{"compound": "AgMg5", "space_group": "P-62m, #189", "method": "GGA-PBEsol", "formation energy from the elements [eV atom⁻¹]": -0.07}
{"compound": "K2CaPbO4", "space_group": "P2/m, #10", "method": "HSE06 hybrid DFT", "softest optical mode frequency at q = 0 (negative if unstable) [1/cm]": 81.71}
{"compound": "rock salt ZnO", "space_group": "Fm-3m, #225", "system": "-0.5% uniaxial strain along [001]", "method": "AM05", "remark": "without LO-TO splitting", "highest optical phonon frequency at Γ [1/cm]": 279, "expt.": "ZnO (P63mc): highest zone-centre phonon 552 cm⁻¹ (the silent B1 mode, at 10 K, by inelastic neutron scattering, on a single crystal)"}
{"compound": "Ru7Ir", "space_group": "Fmm2, #42", "method": "HSE06 hybrid DFT", "DOS near E_F (about ±0.2 eV) [states/eV per atom]": 0.629}
{"compound": "RuPt2", "space_group": "Cmcm, #63", "method": "r2SCAN meta-GGA", "ρ [g/cm^3]": 18.45, "average distance from each atom to its closest neighbor [Å]": 2.671, "a-axis length [Å]": 8.215, "unit-cell parameter b [Å]": 4.728, "lattice parameter c [Å]": 4.553, "average of the 12 shortest interatomic distances from the Pt site [Å]": 2.758}
{"compound": "W3HfSe4Te4", "space_group": "Pmm2, #25", "method": "DFT-LDA", "DOS near E_F (about ±0.4 eV) [states/eV per atom]": 0.347}
{"compound": "ScPO4", "space_group": "Cmmm, #65", "method": "DSH", "calculated lowest direct bandgap [eV]": 4.482}
{"compound": "CsRb3K2As2", "space_group": "P3m1, #156", "method": "PET-OMAD-S (machine-learned potential)", "softest optical mode frequency at q = 0 (negative if unstable) [1/cm]": 42.16}